DFT results

We ran SevenNet-0 (machine-learned potential) on CuHg2GaTe4 (I-42m, no. 121) and found that its bulk modulus is 41 GPa.
When rock-salt HgTe (Fm-3m, no. 225) is calculated with HISS, the volume is 27.7 Å³/atom. Measurements on HgTe (F-43m) find a volume of 33.70 Å³/atom (diffraction).
We ran DFT (PBEsol) on La5SiTe4 (001) (I4/m, no. 87) (12.7 Å film) and found that its surface energy is 0.51 J/m2.
When a platinum atom occupying a rhodium lattice site (next to 8 Hf and 6 Rh) in Hf4MnRh3 (P4/mmm, no. 123) (1 in 12) is calculated with rev-vdW-DF2, the density of states within about 0.4 eV of the Fermi level is 0.716 states/eV per atom.
We ran vdW-DF-cx on SrIr2CuGa4 (11-20) (R-3m, no. 166) (8.5 Å film) and found that its calculated band gap is 0.00 eV.
We ran HSE12s+SOC on BaPtAuBiSb (P21/m, no. 11) and found that its density of states within about 0.2 eV of the Fermi level is 0.293 states/eV per atom.
We ran HISS on an arsenic atom occupying a nitrogen lattice site in Zr6N (C2/m, no. 12) (1 in 4) and found that its density of states within about 0.4 eV of the Fermi level is 0.498 states/eV per atom.
When Sb substituting for Si (site 5 of 7) in GeSi15 (R3) (1 in 30) is calculated with HSE06 hybrid DFT (remark: doubtful: it includes the strain energy of another functional's geometry), the substitution energy is 0.72 eV.
When Ca6NiSb2 (P-62m, no. 189) is calculated with MS-PBEl, the calculated band gap is 0.00 eV.
When the (010) surface of Mg2Ir3Zn3 (Amm2) (11.8 Å film) is calculated with r2SCAN meta-GGA, the surface energy is 1.55 J/m2.
When Rh2Zn (I4/mmm, no. 139) is calculated with PET-OMAD-S (machine-learned potential), the bulk modulus is 205 GPa.
We ran DFT (PBEsol) on Ge substituting for Nb in B-Nb2O5 (C2/c) (1 in 8) and found that its net spin moment of the cell is 0.997 μB and its largest spin moment on one atom is 0.345 μB.